## CuAl2-type AgIn2
DFT-LDA results
remark: doubtful
density of states within about 0.4 eV of the Fermi level: 0.344 states/eV per atom

## MoVSe2Te2 (Pm), sheet, 3 layers
rVV10 results
remark: doubtful
work function: 5.51 eV

## Mg9LaY2 intermetallic (C2/m), neutral magnesium-site vacancy (V_Mg) (site 1 of 3), 36-site supercell, all Δμ = 0 relative to the elemental phases
optB88-vdW results
remark: doubtful: it includes the strain energy of another functional's geometry
formation energy: 1.30 eV

## Si7C5Ge2 (Imm2), neutral silicon self-interstitial (Si_i), 28-site supercell, all Δμ = 0 relative to the elemental phases
DFT-LDA results
remark: doubtful: it includes the strain energy of another functional's geometry
formation energy: 2.49 eV

## CaSn2Bi2 intermetallic (Cmcm), neutral bismuth self-interstitial (Bi_i), 30-site supercell, all Δμ = 0 relative to the elemental phases
MS-B86bl results
remark: doubtful: it includes the strain energy of another functional's geometry
formation energy: 1.00 eV

## Ti2Rh (I4/mmm), Li substituting for Rh, 1 in 9
r2SCAN meta-GGA results
substitution energy: 2.41 eV

## H2CuSe2O6 (P2_1/c), copper-site aluminum (Al_Cu), site fraction 1/4
rMS-RPBEl results
remark: not the ground state; doubtful: it includes the strain energy of another functional's geometry
substitution energy: -4.61 eV

## Pd8AuZn2 (C2/m)
SevenNet-l3i5 (machine-learned potential) results
volume: 15.4 Å³ per atom

## spinel GeCu2O4
PBEsol+SOC results
largest spin moment on one atom: 0.544 μB
largest orbital moment on one atom, in size: 0.033 μB
measured: ordered moment = 0.89 μB (for Cu, 2 K, neutron powder diffraction)

## Ag2Bi2O2SSe (P4mm), P substituting for S, 1 in 4
HSE06+D3(BJ) results
remark: doubtful: it includes the strain energy of another functional's geometry
substitution energy: 2.26 eV

## theta-aluminium oxide (C2/m), aluminum-site cadmium (Cd_Al) (4-fold site), site fraction 1/16
r2SCAN+rVV10 results
remark: doubtful: the cell isn't fully relaxed
net spin moment of the cell: 1 μB
largest spin moment on one atom: 0.340 μB

## ScIn3Si4O14 (R-3m)
SevenNet-0 (machine-learned potential) results
bulk modulus: 233 GPa

## Na2ZnGe2S6 (Cc), sodium-site lithium (Li_Na) (6-fold site), site fraction 1/8
HSE06 hybrid DFT results
computed widest gap near the Fermi level: 3.529 eV
computed gap between filled and empty levels: 3.529 eV
measured: undoped Na2ZnGe2S6 (Cc): band gap = 3.25 eV

## Cd3Zn5S4Se4 (P3m1), neutral zinc self-interstitial (Zn_i), 48-site supercell, all Δμ = 0 relative to the elemental phases
r2SCAN meta-GGA results
formation energy: 2.00 eV

## SrCa3Zn2 intermetallic (P4mm)
HSE06 hybrid DFT results
density of states within about 0.4 eV of the Fermi level: 0.688 states/eV per atom

## strontium dialuminate (C2/c), aluminum-site copper (Cu_Al) (site 2 of 2), site fraction 1/16
LDA+U results
net spin moment of the cell: 2 μB
largest spin moment on one atom: 0.899 μB

## scandium indium selenide (ScInSe2) (R-3m), (11-20) facet, film 3.9 angstroms in thickness
HSE06 hybrid DFT results
mean distance to the nearest neighbour: 2.709 Å
distance between the film's outermost nuclei: 2.166 Å
shortest distance between two atoms: 2.572 Å

## NiAgAl2 (P4/mmm), (110) surface, 12.3 Å film
r2SCAN meta-GGA results
mean distance to the nearest neighbour: 2.523 Å
distance between the film's outermost nuclei: 10.35 Å
shortest distance between two atoms: 2.363 Å

## Cu2CdSiS2Te2 (C2), tellurium-site arsenic (As_Te), site fraction 1/8
r2SCAN meta-GGA results
lattice constant a: 12.28 Å
lattice constant b: 5.752 Å
lattice constant c: 5.776 Å
mean distance from the doped site to its 4 nearest neighbours: 2.424 Å
change in volume per atom: -1.515 %

## Ta2NbW3Mo6 (Immm), (001) surface, 6.7 Å film
HSE06 hybrid DFT results
work function: 4.79 eV

## rubidium palladium hydride (Rb2PdH4) (P4_2/mnm), (100) facet, film 8.7 angstroms in thickness
DFT (PBEsol) results
ionization energy: 4.49 eV

## Cs2SnCl2I2 (I4/mmm)
mTASK results
computed widest gap near the Fermi level: 2.524 eV
computed gap between filled and empty levels: 2.524 eV
measured: optical gap = 2.62 eV

## titanium hafnium niobium carbide (TiHf2NbC4) (R3m)
PET-OMAD-S (machine-learned potential) results
lowest optical phonon at the zone centre (negative if imaginary): 107.7 cm⁻¹

## Ta2Nb5 intermetallic (R-3m)
DFT (PBEsol) results
volume: 17.6 Å³ per atom

## plutonium palladium silicide (PuPd2Si2) (I4/mmm), (100) facet, film 6.1 angstroms in thickness
PBEsol+SOC results
remark: not the ground state
work function: 4.07 eV

## Co3Cu intermetallic (R-3m), (11-20) facet, film 6.1 angstroms in thickness
HSE06 hybrid DFT results
computed band gap: 0.00 eV

## MnFe3Pt2Al6 intermetallic (I4mm)
BEEF-vdW results
remark: doubtful: it includes the strain energy of another functional's geometry
energy of mixing from Fe2PtAl3 and Mn2PtAl3 in the P4/mmm structure: 4.168 meV/atom

## Sn4Ge6S2Te7Se (Pm)
r2SCAN meta-GGA results
median energy of the optical transitions: 1.652 eV

## V5Co8 (R-3m), (10-11) surface, 7.8 Å film
r2SCAN meta-GGA results
remark: doubtful
computed band gap: 0.00 eV

## Ti2NbPd intermetallic (P4/mmm), neutral niobium-site vacancy (V_Nb), supercell size: 32 atoms
r2SCAN+SOC results
density of states within about 0.4 eV of the Fermi level: 1.040 states/eV per atom

## Sr2Pd5AuGa2 intermetallic (P4mm)
DFT (PBEsol) results
density of states within about 0.4 eV of the Fermi level: 0.353 states/eV per atom

## potassium hafnium hydride (K2HfH6) (P-62m)
HSE06 hybrid DFT results
volume: 12.6 Å³ per atom